DFT results

HSE06+D3 run on γ′-GaSe (space group R-3m), -3% biaxial strain in the (0001) plane finished: computed smallest direct gap = 2.560 eV, energy relative to the unstrained cell = 17.64 meV/atom, mean in-plane stress, positive in tension = -4.106 GPa; vs observed: unstrained GaSe (2H epsilon layered hexagonal, P-6m2): smallest direct gap = 2.02 eV (300 K, optical absorption)
TASK run on Zr3TiO8 (space group P-43m), +0.8% biaxial strain in the (001) plane finished: computed smallest direct gap = 4.342 eV
HSE run on Cd1 K1 O2 Rb1 (space group I4mm) finished: computed smallest direct gap = 3.040 eV
HSE run on cubic Na3Sb (space group Fm-3m), uniaxial strain ∥ [001]: +1%, transverse dimensions constant finished: computed smallest direct gap = 1.045 eV, energy relative to the unstrained cell = -0.218 meV/atom, uniaxial stress, positive in tension = 0.275 GPa; vs observed: Na3Sb (hexagonal, P63/mmc): band gap = 1.1 eV (n-type photocathode)
rVV10 run on In4 S7 Sn1 (space group P-3m1) (remark: doubtful: the gap is so narrow that the bands may be crossed or inverted) finished: computed smallest direct gap = 0.719 eV
MN12-SX run on ScNbO4 (space group C2/c) finished: computed smallest direct gap = 5.336 eV; vs observed: ScNbO4 (P2/c): optical gap = 4.8 eV (from a fit with excitons, not a Tauc plot, at room temperature, by diffuse reflectance, on a powder)
HSE run on Au1 Cs2 Cu1 O4 (space group Amm2) finished: computed smallest direct gap = 2.972 eV
GW (G0W0@r²SCAN) run on Cd1 Te4 Zn3 (space group R3m), uniaxial strain ∥ [11-20]: +4.5%, transverse dimensions constant finished: computed smallest direct gap = 1.887 eV
HSE run on La4Cu4O4SSe3 (space group P4mm) finished: computed smallest direct gap = 2.720 eV
GGA-PBEsol run on Ba2ZnF6 (space group P-3m1) finished: computed smallest direct gap = 5.838 eV
HSE run on Ca1 S3 Sn2 (space group I4/mmm) (remark: doubtful) finished: computed smallest direct gap = 0.478 eV
HSE run on Cd2 Hg2 Se3 Te1 (space group Pm), +0.75% equibiaxial strain in (100) finished: computed smallest direct gap = 0.312 eV
HSE run on Ca1 O1 (space group P6_3mc) finished: computed smallest direct gap = 5.204 eV; vs observed: Ca1 O1 (NaCl structure, Fm-3m): smallest direct gap = 6.88 eV (2 K, at X)
DFT-LDA run on F6 Ga1 Sc1 (space group R-3) finished: computed smallest direct gap = 6.779 eV
HSE run on Mg3Zn2S3Se2 (space group R3m), at 1 GPa finished: computed smallest direct gap = 3.202 eV
r²SCAN run on CdZn3SnO6 (space group R3m) finished: computed smallest direct gap = 0.308 eV